Computed values

As measured, unstrained Co2GeMn (Fm-3m) has a = 5.749 Å. With DFT-PBEsol, we obtain for Heusler Co2GeMn (-2% isotropic strain within the (111) plane) a lattice parameter along the a axis of 5.605 Å, a mass per unit volume of 9.267 g/cc, a mean nearest-neighbor separation of 2.407 Å, a d_min(Co–first shell) of 2.407 Å, a longest center-to-vertex distance in the Co coordination polyhedron of 2.487 Å and a lattice strain Δd/d0 of the (111) planes of 1.388 %.

Calculations on CoNi5 (space group P-62m) (+1% isotropic strain within the (0001) plane) with DFT-PBEsol yield a lattice parameter along the a axis of 4.286 Å, a c lattice constant of 3.972 Å, a mass per unit volume of 9.260 g/cc, a mean nearest-neighbor separation of 2.445 Å, a d_min(Ni–first shell) of 2.444 Å and a longest center-to-vertex distance in the Ni coordination polyhedron of 2.478 Å.

Calculations on Nb2MoSe4Te2 (space group P3m1) with r2SCAN+rVV10 yield a lattice parameter along the a axis of 3.489 Å, a c lattice constant of 20.66 Å, a mass per unit volume of 6.505 g/cc and a mean nearest-neighbor separation of 2.643 Å.

With DFT-r2SCAN, we obtain for I6PbPd (space group R-3m) (+1.5% isotropic strain within the (0001) plane) a lattice parameter along the a axis of 12.54 Å, a c lattice constant of 7.701 Å, a mass per unit volume of 5.108 g/cc, a mean nearest-neighbor separation of 2.801 Å, a d_min(I–first shell) of 2.739 Å and a longest center-to-vertex distance in the I coordination polyhedron of 2.739 Å.

Experimentally, C8H12N4 (P-1) has a = 5.422, b = 6.157, c = 7.628 Å (183 K, X-ray diffraction, on the paper's own axes). Calculations on C8H12N4 (space group P-1) (at 0.5 GPa) with r2SCAN+D3(BJ) yield a lattice parameter along the a axis of 5.175 Å, a b-axis length of 5.971 Å, a c lattice constant of 7.285 Å, a mass per unit volume of 1.281 g/cc, a mean nearest-neighbor separation of 1.142 Å and a d_min(C–first shell) of 1.087 Å.

With DFT-r2SCAN, we obtain for Nb7Ni6 μ phase a lattice parameter along the a axis of 4.901 Å, a c lattice constant of 26.79 Å, a mass per unit volume of 8.961 g/cc, a mean nearest-neighbor separation of 2.555 Å, a d_min(Ni–first shell) of 2.406 Å and a longest center-to-vertex distance in the Ni coordination polyhedron of 3.002 Å.

Calculations on Al2AsIn3N4 (space group Imm2) (+1.6% isotropic strain within the (001) plane) with DFT-r2SCAN yield a lattice parameter along the a axis of 3.480 Å, a b-axis length of 3.637 Å, a c lattice constant of 24.62 Å, a mass per unit volume of 5.643 g/cc, a mean nearest-neighbor separation of 2.087 Å and a d_min(In–first shell) of 2.162 Å.

With DFT-PBEsol, we obtain for CoLa (space group P6_3/mmc) (-1% isotropic strain within the (0001) plane) a lattice parameter along the a axis of 4.616 Å, a c lattice constant of 4.600 Å, a mass per unit volume of 7.740 g/cc, a mean nearest-neighbor separation of 2.601 Å, a d_min(Co–first shell) of 2.300 Å and a longest center-to-vertex distance in the Co coordination polyhedron of 2.300 Å.

Measurements on MgO (periclase, Fm-3m) at ambient pressure find a density of 3.58 g/cm³ (298 K). With DFT-HSE06, we obtain for B2 MgO (external pressure of 4 GPa) a lattice parameter along the a axis of 2.598 Å, a mass per unit volume of 3.815 g/cc, a mean nearest-neighbor separation of 2.250 Å, a d_min(Mg–first shell) of 2.250 Å, a longest center-to-vertex distance in the Mg coordination polyhedron of 2.250 Å and a volume change of -2.364 %.

With DFT-PBEsol, we obtain for Ir2MnTa (space group Pmmm) (+1.5% isotropic strain within the (001) plane) (remark: not the ground state) a lattice parameter along the a axis of 3.810 Å, a b-axis length of 3.934 Å, a c lattice constant of 3.831 Å, a mass per unit volume of 17.94 g/cc, a mean nearest-neighbor separation of 2.701 Å and a d_min(Mn–first shell) of 2.702 Å.

With DFT-PBEsol, we obtain for MoO8WZr (space group Cm) a lattice parameter along the a axis of 9.714 Å, a b-axis length of 6.017 Å, a c lattice constant of 6.344 Å, a mass per unit volume of 4.528 g/cc, a mean nearest-neighbor separation of 1.810 Å and a lattice parameter β (conventional cell) of 99.27 °.

Calculations on BaCa4Sr4 (space group I4/mmm) with DFT-PBEsol yield a lattice parameter along the a axis of 12.18 Å, a c lattice constant of 5.746 Å, a mass per unit volume of 2.525 g/cc and a mean nearest-neighbor separation of 4.015 Å.

With DFT-r2SCAN, we obtain for SSb3Y4 (space group Pmm2) (+1.5% isotropic strain within the (100) plane) a lattice parameter along the a axis of 4.212 Å, a b-axis length of 7.401 Å, a c lattice constant of 7.492 Å, a mass per unit volume of 5.353 g/cc, a mean nearest-neighbor separation of 3.056 Å and a d_min(Y–first shell) of 3.027 Å.

With r2SCAN+D3(BJ), we obtain for C6H4N2Se (space group P21/c) a lattice parameter along the a axis of 7.630 Å, a c lattice constant of 10.96 Å, a mass per unit volume of 1.981 g/cc, a mean nearest-neighbor separation of 1.197 Å, a lattice parameter β (conventional cell) of 108.4 ° and a d_min(C–first shell) of 1.081 Å.

Experimentally, C6H4Br2S (P21/c) has a = 9.684, b = 7.238, c = 11.484 Å (single crystal, 173 K, single-crystal X-ray diffraction, on the paper's own axes). With HSE06+D3, we obtain for C6H4Br2S (space group P2_1/c) a lattice parameter along the a axis of 9.714 Å, a b-axis length of 7.396 Å, a c lattice constant of 11.57 Å, a mass per unit volume of 2.279 g/cc, a mean nearest-neighbor separation of 1.294 Å and a lattice parameter β (conventional cell) of 110.1 °.

With DFT-r2SCAN, we obtain for C4MoSiTi2 (space group P3m1) (-1% isotropic strain within the (0001) plane) a lattice parameter along the a axis of 3.198 Å, a c lattice constant of 22.02 Å, a mass per unit volume of 4.559 g/cc, a mean nearest-neighbor separation of 1.962 Å, a d_min(Mo–first shell) of 1.952 Å and a longest center-to-vertex distance in the Mo coordination polyhedron of 2.079 Å.

Calculations on Mn3Co2Ni7 (space group Pmmm) (at 8 GPa) with DFT-PBEsol yield a lattice parameter along the a axis of 3.424 Å, a b-axis length of 3.460 Å, a c lattice constant of 10.39 Å, a mass per unit volume of 9.354 g/cc, a mean nearest-neighbor separation of 2.428 Å and a d_min(Mn–first shell) of 2.419 Å.

With DFT-r2SCAN, we obtain for CdZnO2 (space group I41/amd) a lattice parameter along the a axis of 4.580 Å, a c lattice constant of 8.827 Å, a mass per unit volume of 7.526 g/cc and a mean nearest-neighbor separation of 2.096 Å.

Calculations on Al2CaPo4 (space group I422) with DFT-r2SCAN yield a lattice parameter along the a axis of 8.398 Å, a c lattice constant of 6.882 Å, a mass per unit volume of 6.363 g/cc and a mean nearest-neighbor separation of 2.848 Å.

With DFT-r2SCAN, we obtain for CoGa3Ge2Sc3 (space group P-62m) (-1.5% uniaxial strain parallel to [1-100]) a lattice parameter along the a axis of 6.561 Å, a c lattice constant of 3.952 Å, a mass per unit volume of 6.122 g/cc, a mean nearest-neighbor separation of 2.561 Å, a d_min(Sc–first shell) of 2.624 Å and a longest center-to-vertex distance in the Sc coordination polyhedron of 3.157 Å.

Calculations on Al2Ga3PSb4 (space group R3m) with DFT-r2SCAN yield a lattice parameter along the a axis of 4.263 Å, a c lattice constant of 52.25 Å, a mass per unit volume of 4.733 g/cc, a mean nearest-neighbor separation of 2.570 Å, a d_min(Al–first shell) of 2.633 Å and a longest center-to-vertex distance in the Al coordination polyhedron of 2.673 Å.

With DFT-r2SCAN, we obtain for NbV5 (space group Cmmm) (-1.5% biaxial strain in the (001) plane) a lattice parameter along the a axis of 4.230 Å, a b-axis length of 12.79 Å, a c lattice constant of 3.084 Å, a mass per unit volume of 6.918 g/cc, a mean nearest-neighbor separation of 2.545 Å and a d_min(Nb–first shell) of 2.617 Å.

In the lab, CaGeO3 (P-1) shows a = 7.269, b = 7.526, c = 8.094 Å (single crystal, single-crystal X-ray diffraction, on the paper's own axes). In the lab, unstrained CaGeO3 (wollastonite type, P-1) shows a density of 3.75 g/cm³. Calculations on CaGeO3 wollastonite (space group P-1) (+0.8% isotropic strain within the (001) plane) with DFT-r2SCAN yield a lattice parameter along the a axis of 7.378 Å, a b-axis length of 7.619 Å, a c lattice constant of 8.106 Å, a mass per unit volume of 3.629 g/cc, a mean nearest-neighbor separation of 1.859 Å and a d_min(Ge–first shell) of 1.711 Å.

With DFT-HSE06, we obtain for Ge2N4Si (space group I-42d) (+2% uniaxial strain parallel to [001]) a lattice parameter along the a axis of 6.660 Å, a c lattice constant of 6.723 Å, a mass per unit volume of 5.109 g/cc, a mean nearest-neighbor separation of 1.771 Å, a d_min(Ge–first shell) of 1.842 Å and a longest center-to-vertex distance in the Ge coordination polyhedron of 1.847 Å.